Compound & Symmetry & Method & Volume [Å³ per atom] & experiment \\
\hline
tetragonal SnSi$_2$Ge$_3$ & I-4m2 & GGA-PBE & 25.0 & - \\
orthorhombic ordered Hf$_{1.5}$Ti$_{0.5}$N & Amm2 & GGA-PBEsol & 14.4 & - \\
Y$_2$MgSe$_4$ spinel & - & GGA-PBE & 28.4 & - \\
tetragonal Ti$_2$ZrSnO$_8$ & I-4 & rigid-ion Morse (force field) & 11.1 & - \\
trigonal ordered CdS$_{0.5}$Se$_{0.5}$ & P3m1 & PET-MAD-S 1.6 (machine-learned potential) & 27.0 & - \\
α-molybdic anhydride & - & optB88-vdW & 12.8 & volume = 12.69 Å³/atom (diffraction) \\
orthorhombic ordered Ga$_{0.6}$Al$_{0.4}$As$_{0.2}$Sb$_{0.8}$ & Imm2 & PET-OMAD-S (machine-learned potential) & 27.5 & - \\
LaYO3 & P21/m & MACE-MPA-0 (machine-learned potential) & 15.2 & - \\
Ti2SiGe & C2/m & GGA-PBEsol & 14.9 & - \\
B1 calcium monoselenide & - & GGA-PBE & 26.5 & - \\
TiTaAl6 & C2/m & GGA-PBEsol & 15.6 & - \\
orthorhombic Ta$_2$O$_5$ (ditantalum pentoxide) & Cmmm & optB88-vdW & 13.8 & Ta2O5 (Pmmm): volume = 12.73 Å³/atom (diffraction) \\
orthorhombic IrMoO$_5$ & Amm2 & GGA-PBE & 13.2 & - \\
LiPO2H2 & C2/m & PBE+D3(BJ) & 12.1 & volume = 12.86 Å³/atom (293 K, diffraction) \\
Si (elemental silicon) & - & LDA & 20.0 & volume = 20.02 Å³/atom (diffraction) \\
rhombohedral TiNbC$_2$ & R-3m & PET-OMAD-S (machine-learned potential) & 10.5 & - \\